First-principles data

- NbRu2 [I4/mmm], on the lattice of MoRu2: r²SCAN ab-plane ρ × λ 5.917 10⁻¹⁶ Ω m², ρ × λ parallel to the c axis 12.94 10⁻¹⁶ Ω m²
- NbWMoNi [F-43m, #216]: GGA-PBEsol (remark: doubtful) intrinsic resistivity at 300 K 68 μΩ-cm
- NiRhAl2 [P4/mmm, #123]: PET-OMAD-S (machine-learned potential) mean atomic volume 13 A^3/atom
- BaAuSb [P63/mmc, #194]: PET-OMAD-S (machine-learned potential) (remark: without LO-TO splitting) ω_max(Γ) 140 1/cm
- zincblende cadmium telluride, -1.5% biaxial strain parallel to (110): PBEsol+D3 hole eff. mass (directional harmonic avg.) 0.152 m0; vs experimental value: unstrained CdTe (F-43m): hole mass = 0.72 m_e
- orthorhombic silicon disulfide, uniaxial strain ε = +3.6% along [100]: PBE+D3(BJ) Hill-averaged shear modulus GH 8.13 GPa, Young's modulus (Voigt–Reuss–Hill average) 20.95 GPa, E_strain 0.420 meV atom⁻¹, axial stress under uniaxial loading (tensile positive) 0.206 GPa, ν_VRH 0.288
- cubic barium chloride: PET-OMAD-S+D3(BJ) (machine-learned potential) mean phonon thermal conductivity κph at a temperature of 300 K 3.377 W m⁻¹ K⁻¹, Tr(κL)/3 at 300 K with zero isotopic mass variance 3.407 W m⁻¹ K⁻¹
- Sb2GaP2As [I-4m2, #119]: GGA-PBEsol (remark: without LO-TO splitting) ω_max(Γ) 338 1/cm
- BAlP2 [P3m1, #156]: GGA-PBEsol (remark: doubtful: the gap is so narrow that the bands may be inverted) hole eff. mass (directional harmonic avg.) 0.410 m0
- AlBPSb [P3m1, #156], at p = 6 GPa: PBEsol+D3(BJ) mean atomic volume 18 A^3/atom
- Cd3HgS4 [Cm, #8]: GGA-PBE calculated E_gap 0.7 eV
- cubic Laves phase HfW2, uniaxial strain ε = +1% along [111]: r²SCAN mean atomic volume 18 A^3/atom; vs experimental value: unstrained HfW2 (Fd-3m): volume = 18.23 Å³/atom (diffraction)